PBEsol+DMFT run on MnGa4 (Im-3m), +1% biaxial strain in the (110) plane (remark: not the ground state) finished: computed band gap E_g = 0.0 eV; vs experiment: unstrained MnGa4 (Im-3m): band gap = 0 eV (a metal, no gap)
r²SCAN run on Ga3BP4 (Amm2) finished: V/N = 18 Å³/atom
GGA-PBEsol run on Hf2AuAg (Pmma) finished: ΔH_f = -0.4 eV atom⁻¹
optB88-vdW run on C5N4 (R3c) finished: ΔH_f = 0.7 eV atom⁻¹
HISS run on CdAt2 (I-42d) finished: effective mass of electrons = 0.22 m_e
EAM (force field) run on PdNiAu6 (I4/mmm), -1% biaxial strain in the (001) plane finished: E(ε) − E(0) = 1.006 meV atom⁻¹, average in-plane stress (tensile positive) = -1.039 GPa
r²SCAN run on Al2B6N5P3 (P3m1), -2% uniaxial strain along [1-100] (remark: doubtful: the gap is so narrow that the bands may be crossed or inverted) finished: computed minimum direct band gap = 1.032 eV
GGA-PBEsol run on Fe5Co3NiPd (Cm), +0.75% uniaxial strain along [010] finished: mean density of states in a window of roughly ±0.2 eV centred on E_F = 0.818 states/eV per atom, electron spin polarization in an energy window around E_F = -61.97 %, largest single-site spin moment (m_max) = 2.771 Bohr magnetons, E(ε) − E(0) = 0.339 meV atom⁻¹, uniaxial normal stress (compression negative) = 1.476 GPa
HSE run on ordered In0.25Ga0.75As0.25P0.25Sb0.5 (I212121) finished: computed minimum direct band gap = 0.658 eV
GGA-PBEsol run on CaCu2O3 (Cmmm) finished: bulk modulus B = 117 GPa
GGA-PBEsol run on SrYMg4Ir2 (Amm2) finished: ΔH_f = -0.3 eV atom⁻¹
r²SCAN run on Y3Pd2Hg4 (C2/m) finished: density = 10.50 g/cm3, ⟨d_NN⟩ = 2.843 Å, unit cell dimension a = 11.27 Å, lattice parameter b = 4.648 Å, lattice parameter c = 8.976 Å, conventional unit-cell parameter β = 120.4 °
HSE run on Ac2SeTeH2 (P-3m1), on the lattice of Ac2SeTeF2 finished: ⟨d_NN⟩ = 2.815 Å, mean H-site bond distance (CN = 3) = 2.542 Å
r²SCAN run on Cs2TaCl4I2 (I4/mmm) finished: V/N = 36 Å³/atom
PET-OMAD-S (machine-learned potential) run on Y3ZrRh4 (P4/mmm) finished: softest optical mode frequency at q = 0 (negative if unstable) = 49.12 1/cm
r2SCAN+rVV10 run on PtP (R-3m) finished: density = 11.48 g/cm3, ⟨d_NN⟩ = 2.363 Å, unit cell dimension a = 3.920 Å, lattice parameter c = 14.74 Å, mean P-site bond distance (CN = 7) = 2.612 Å
r2SCAN+SOC run on A-lanthanum oxide finished: effective mass of electrons = 1.33 m_e
DFT-LDA run on MnCo2Sn (Fm-3m) finished: V/N = 12 Å³/atom; vs experiment: volume = 13.57 Å³/atom (diffraction)
SevenNet-l3i5 (machine-learned potential) run on HfTiC (R3m) finished: ΔH_f = -0.7 eV atom⁻¹
rev-vdW-DF2 run on arsenic trichloride (R-3), at 6 GPa (remark: without LO-TO splitting) finished: highest-frequency Γ mode without LO–TO splitting = 337 1/cm
GGA-PBEsol run on NaCu2VS4 (P-42m), +1.2% uniaxial strain along [110] finished: V/N = 24 Å³/atom
HSE run on Zn3SnHg2S6 (P1), -3.6% uniaxial strain along [100], other dimensions held finished: computed band gap E_g = 1.2 eV
GGA-PBEsol run on IrCr2SbO8 (Cmmm), on the lattice of IrCr2BiO8 finished: mean density of states in a window of roughly ±0.4 eV centred on E_F = 0.287 states/eV per atom, electron spin polarization in an energy window around E_F = 76.26 %, largest single-site spin moment (m_max) = 2.379 Bohr magnetons
r²SCAN run on Nb6NiPt (Pm-3) finished: unit cell dimension a = 5.125 Å, density = 10.01 g/cm3, ⟨d_NN⟩ = 2.624 Å
PET-OMat-S (machine-learned potential) run on gamma′-TiCo3 finished: V/N = 11 Å³/atom; vs experiment: volume = 11.80 Å³/atom (diffraction)
vdW-DF-C09 run on Sb2B3N3P2 (R3m) finished: mean density of states in a window of roughly ±0.2 eV centred on E_F = 0.223 states/eV per atom
HSE run on rutile MgF2 (P42/mnm), +1% biaxial strain in the (110) plane finished: computed band gap E_g = 9.3 eV; vs experiment: unstrained MgF2 (P42/mnm): optical gap = 11.8 eV (single crystal, approximate one-photon absorption edge)
r2SCAN+D3(BJ) run on C10H12N2 (P-1) finished: softest optical mode frequency at q = 0 (negative if unstable) = 51.52 1/cm
BEEF-vdW run on La2NiO4 (I4/mmm), +1.8% shear strain between [100] and [001] (remark: not the ground state; doubtful) finished: shear stress = 1.042 GPa
r²SCAN run on PtZn7Ni (Fmm2) finished: elastic Debye temperature θ_D = 280.5 K
GW (G₀W₀@HSE06) run on CuHg2AlTe4 (Pmn21), -2% uniaxial strain along [100] finished: threshold energy for strong absorption (10 per micrometer) = 2.214 eV, R(589 nm) = 32.40 %, refractive index at 589 nm = 3.606, extinction coefficient at 589 nm = 0.347, refractive index at 193 nm = 1.789, extinction coefficient at 193 nm = 2.301
BEEF-vdW run on MoWIr6Ge8 (R3), at 4 GPa finished: mean density of states in a window of roughly ±0.4 eV centred on E_F = 0.482 states/eV per atom